At the PBEsol level, Fe13Ni3 [P4/mmm] shows a ρ of 8.480 g/cm^3, a mean NN distance of 2.427 Å, a lattice constant a of 5.592 Å, a unit cell dimension c of 5.649 Å and an average Ni-site bond length (8 nearest neighbors) of 2.432 Å. At the PBEsol level, CsCl-type TiRu (biaxially strained by +0.8% in the (110) plane) shows a ρ of 8.675 g/cm^3, a mean NN distance of 2.632 Å, a min. Ti–1NN distance of 2.632 Å, a largest Ti–ligand distance in the first coordination shell of 2.659 Å and an out-of-plane strain ε$_{⊥}$ for the (110) orientation of -0.722 %. According to r2SCAN, CsLi$_{2}$Sb [Fm-3m, cubic] has a ρ of 3.918 g/cm^3, a mean NN distance of 3.331 Å, a lattice constant a of 7.693 Å and an average Cs-site bond length (8 nearest neighbors) of 3.331 Å. In the lab, BaBiO3 (orthorhombic) shows a density of 7.88 g/cm³. According to PBEsol, BaBiO$_{3}$ [Pm-3m, cubic] (relaxed from the R32 structure) has a ρ of 7.879 g/cm^3, a mean NN distance of 2.363 Å, a lattice constant a of 4.364 Å and a shortest interatomic distance involving Bi of 2.182 Å. According to PBEsol, CuPTe2 [P-4m2] has a ρ of 5.881 g/cm^3, a mean NN distance of 2.584 Å, a lattice constant a of 4.625 Å, a unit cell dimension c of 4.617 Å and an average P-site bond length (4 nearest neighbors) of 2.583 Å. At the PBE level, TiAg$_{3}$ [Pm-3m, cubic] shows a ρ of 8.544 g/cm^3, a mean NN distance of 2.944 Å, a lattice constant a of 4.164 Å and an average Ti-site bond length (12 nearest neighbors) of 2.944 Å. At the PBEsol level, Na$_{2}$Cd$_{3}$S$_{4}$ [P-43m, cubic] shows a ρ of 3.831 g/cm^3, a mean NN distance of 2.589 Å, a lattice constant a of 6.052 Å and an average S-site bond length (5 nearest neighbors) of 2.609 Å. According to r2SCAN, WGeSi2O8 [P3m1] has a ρ of 3.006 g/cm^3, a mean NN distance of 1.650 Å, a lattice constant a of 5.491 Å, a unit cell dimension c of 9.322 Å and an average W-site bond length (4 nearest neighbors) of 1.887 Å. At the PBE level, Sn$_{2}$CTe$_{6}$ [C222, orthorhombic] shows a ρ of 4.178 g/cm^3, a mean NN distance of 2.496 Å, a lattice constant a of 7.177 Å, a unit-cell edge length b of 14.41 Å, a unit cell dimension c of 7.802 Å and a first-shell ⟨d⟩ at the Te site of 2.530 Å. Measurements on NaNbO3 (R3c) find a = 5.486, c = 13.73 Å (84 K, diffraction). Measurements on NaNbO3 (orthorhombic, Pbcm) find a density of 4.55 g/cm³. According to PBEsol, rhombohedral NaNbO$_{3}$ [R3c, rhombohedral] has a ρ of 4.566 g/cm^3, a mean NN distance of 1.998 Å, a lattice constant a of 5.490 Å, a unit cell dimension c of 13.70 Å and an average Na-site bond length (6 nearest neighbors) of 2.479 Å. Experiment gives unstrained Fe (α, bcc, Im-3m) a density of 7.87 g/cm³ (298 K). At the PBE level, bcc Fe [Im-3m, cubic] (biaxially strained by +1.5% in the (001) plane) shows a ρ of 8.070 g/cm^3, a mean NN distance of 2.463 Å, a min. Fe–1NN distance of 2.463 Å, a largest Fe–ligand distance in the first coordination shell of 2.463 Å and an out-of-plane strain ε$_{⊥}$ for the (001) orientation of -1.436 %. Experimentally, CdCr2O4 (Fd-3m) has a density of 5.89 g/cm³ (spinel, X-ray density) and a = 8.589 Å (cubic spinel, single crystal, 10 K, x-ray diffraction). At the PBEsol level, spinel CdCr$_{2}$O$_{4}$ shows a ρ of 5.912 g/cm^3, a mean NN distance of 2.014 Å, a lattice constant a of 8.573 Å and an average O-site bond length (4 nearest neighbors) of 2.030 Å. According to PBE, PbSi$_{3}$C$_{2}$Ge$_{2}$ [P3m1, trigonal] has a ρ of 5.762 g/cm^3, a mean NN distance of 2.206 Å, a lattice constant a of 3.208 Å, a unit cell dimension c of 14.90 Å and an average Pb-site bond length (10 nearest neighbors) of 3.211 Å. According to PBE, Ta2TiCrO8 [Imm2] has a ρ of 7.199 g/cm^3, a mean NN distance of 1.991 Å, a lattice constant a of 6.691 Å, a unit-cell edge length b of 6.720 Å, a unit cell dimension c of 6.051 Å and an average Cr-site bond length (6 nearest neighbors) of 2.022 Å. At the PBE level, Al$_{2}$InN$_{3}$ [I4/mmm, tetragonal] shows a ρ of 5.718 g/cm^3, a mean NN distance of 2.032 Å, a lattice constant a of 3.074 Å, a unit cell dimension c of 12.96 Å and an average Al-site bond length (6 nearest neighbors) of 2.150 Å. In experiments on VO2 (P42/mnm), the density is 4.65 g/cm³ (tetragonal, theoretical density) and a = 4.54 Å (rutile, X-ray diffraction). According to LDA, rutile VO$_{2}$ has a ρ of 4.921 g/cm^3, a mean NN distance of 1.884 Å, a lattice constant a of 4.534 Å, a unit cell dimension c of 2.723 Å and an average V-site bond length (6 nearest neighbors) of 1.891 Å.